Simulation summary

- SrB4O7 (strontium tetraborate) [Pmn2_1]: B3LYP a-axis length 10.814 angstrom, unit cell dimension b 4.459 angstrom, cell parameter along the c axis 4.267 angstrom; vs lab value: a = 10.724, b = 4.447, c = 4.239 Å (diffraction, on the paper's own axes)
- skutterudite iridium triarsenide: PBE0 elastic stiffness constant C33 300 GPa, elastic stiffness constant C44 97.7 GPa, elastic stiffness constant C66 97.7 GPa
- FeB-type YPt [Pnma]: revPBE+D3 a-axis length 6.868 angstrom, unit cell dimension b 4.494 angstrom, cell parameter along the c axis 5.499 angstrom
- pyrochlore Cd2Re2O7: vdW-DF2 spin magnetic moment μS on the rhenium atom 0.24 μB
- cubic Laves phase LaRu2: vdW-DF-cx ΔHf -0.09 eV/atom
- Cr7C3 [Pnma]: OFR2 a-axis length 4.476 angstrom, unit cell dimension b 6.848 angstrom, cell parameter along the c axis 12.010 angstrom; vs lab value: a = 4.526, b = 7.01, c = 12.142 Å (diffraction, on the paper's own axes)
- gamma-cesium lead triiodide: revPBE calculated minimum vertical gap between the valence and conduction bands 1.93 eV
- OsSe2 [Pa-3]: RPBE average volume per atom 18.4 Å^3/atom; vs lab value: volume = 17.52 Å³/atom (diffraction)
- wurtzite zinc sulphide [P6_3mc]: HSE06+D3 calculated E_gap 3.53 eV; vs lab value: band gap = 3.91 eV (2H, 2 K, gap at Gamma)
- EuGe2-type strontium digermanide: r²SCAN+D4 ΔHf -0.57 eV/atom
- beta-nickel monoaluminide: PBEsol a-axis length 2.862 angstrom; vs lab value: a = 2.88 Å
- EuPd2Si2 [I4/mmm]: PET-OMat, harmonic, on a structure that the potential relaxed and DFT didn't (remark: without LO-TO splitting) highest-frequency Γ mode without LO–TO splitting 364 1/cm; vs lab value: highest zone-centre phonon = 339 cm⁻¹ (tetragonal ThCr2Si2-type, single crystal, 300 K, Raman scattering)